PBEsol predicts that Ti7NbC4 (space group R3m, No. 160) has a frequency of the lowest Γ-point optical mode (negative values denote imaginary frequencies) of 194.4 cm^-1. PBEsol predicts that Y2SiMoO8 (space group I-4, No. 82) (remark: without LO-TO splitting) has a top zone-centre optical mode of 875 cm^-1. PBEsol gives PtNi2Pb (space group I-4m2, No. 119) (at the lattice parameters of PtNi2Ga) a frequency of the lowest Γ-point optical mode (negative values denote imaginary frequencies) of 185.1 cm^-1. r2SCAN gives Sn3Si4C3 (space group R3m, No. 160) an atomic volume of 18 A^3/atom. PBEsol gives MgCd2S3 (space group Immm, No. 71) ([010]–[001] shear strain: +4.5%) a strain energy per atom of 4.581 meV atom⁻¹ and a shear stress of 1.708 GPa. PET-OMat-S+D3(BJ) (machine-learned potential) gives B7N5P2 (space group I-4m2, No. 119) (under 20 GPa) a directionally averaged lattice thermal conductivity κ_L at 300 K of 224.5 W/(m·K), an in-plane (⊥ c) lattice thermal conductivity at 300 K of 279.3 W/(m·K) and a directionally averaged lattice thermal conductivity at 300 K without isotope scattering of 261.8 W/(m·K). PBEsol+U gives Li3UO4 (space group I4/mmm, No. 139) (uniaxially strained by +3% along [100]) an atomic volume of 11 A^3/atom. As measured, Se (P3121) has a smallest direct gap of 1.95 eV (at an unstated temperature). r2SCAN+D4 predicts that trigonal Se (space group P3121) has a calculated E_g^dir of 1.327 eV. PBEsol gives VMnGa (space group I4mm, No. 107) a lattice parameter a of 2.962 angstrom, a cell parameter along the c axis of 8.428 angstrom, a mass per unit volume of 7.889 g/cm3 and a ⟨d_NN⟩ of 2.450 angstrom. optB88-vdW gives ZrV3Ru4 (space group P4/mmm, No. 123) an electronic DOS in a window of about ±0.2 eV centered on the Fermi energy of 1.113 states/eV per atom, a spin polarization ratio near the Fermi energy of 32.45 % and a max. atomic spin moment m_s of 1.210 μ_B. HISS gives K2AuH5 (space group I4mm) a calculated bandgap energy of 2.8 eV. r2SCAN+rVV10 predicts that MgZn3SeTe3 (space group Pmm2) has an atomic volume of 28 A^3/atom. PET-OMat-S (machine-learned potential) predicts that HfAuZn (space group P-6m2, No. 187) (remark: without LO-TO splitting) has a top zone-centre optical mode of 206 cm^-1. r2SCAN gives ordered LuTlS0.5Se1.5 (space group P3m1, No. 156) an atomic volume of 27 A^3/atom. Experimentally, MoO3 (Pnma) has a volume of 12.69 Å³/atom (diffraction). PBEsol gives molybdic anhydride (space group Pnna, No. 52) an atomic volume of 14 A^3/atom. LDA predicts that AgCu5 (space group P-62m, No. 189) (at the lattice parameters of AgZn5) has a calculated bandgap energy of 0.0 eV. HISS gives BaMg2Zn2 (space group I4/mmm, No. 139) a calculated bandgap energy of 0.0 eV. r2SCAN predicts that VRhZn (space group P4/nmm, No. 129) has a frequency of the lowest Γ-point optical mode (negative values denote imaginary frequencies) of 103.5 cm^-1. PBEsol+D3(BJ) gives Ag3In2GaO6 (space group C2/m, No. 12) (remark: doubtful: it includes the strain energy of another functional's geometry) an alloy formation enthalpy from the R-3m parent compounds AgInO2 and AgGaO2 of 11.02 meV atom⁻¹. revTPSS predicts that BaMgCd (space group P-6m2) (on the lattice of BaMgAg) has a calculated bandgap energy of 0.0 eV. AM05 gives CuAl2-type Ta2Ni (space group I4/mcm, No. 140) (remark: without LO-TO splitting) a top zone-centre optical mode of 373 cm^-1. HSE06 predicts that MgCdZn2Se4 (space group I-42m) has a ΔH_f of -1.0 eV per atom. r2SCAN gives ErPtSb (space group F-43m, No. 216) an electronic DOS in a window of about ±0.2 eV centered on the Fermi energy of 2.213 states/eV per atom, a Fermi-surface average of v_F of 0.268 10⁵ m/s, a spin polarization ratio near the Fermi energy of -98.07 % and a max. atomic spin moment m_s of 2.946 μ_B. HSE06 gives ordered In0.25Al0.75P0.75Sb0.25 (space group Pmm2, No. 25) (biaxial ε_∥ = +1.5%, (001) plane) a calculated bandgap energy of 1.6 eV. As measured, VPd3 (I4/mmm) has a volume of 14.34 Å³/atom (diffraction). r2SCAN gives L12 VPd3 an atomic volume of 15 A^3/atom. r2SCAN gives Au2Te2Se (space group C2/m) a Debye temperature derived from elastic moduli of 187.2 K. r2SCAN predicts that Ge2Si7C (space group R3m, No. 160) has a frequency of the lowest Γ-point optical mode (negative values denote imaginary frequencies) of 66.39 cm^-1. r2SCAN gives Ca4Ag3AuP4 (space group Imm2, No. 44) a frequency of the lowest Γ-point optical mode (negative values denote imaginary frequencies) of 54.12 cm^-1. M11-L gives Mg2TaN3 (space group C2/c) a hole effective mass m_h* harmonically averaged over directions of 0.671 m_0. AM05 gives K2NaTiOF5 (space group I4mm, No. 107) a ΔH_f of -3.1 eV per atom. HSE06 gives TlTaF6 (space group R-3) a ΔH_f of -3.1 eV per atom. TM gives TaV2Mn (space group Immm, No. 71) a ΔH_f of -0.1 eV per atom.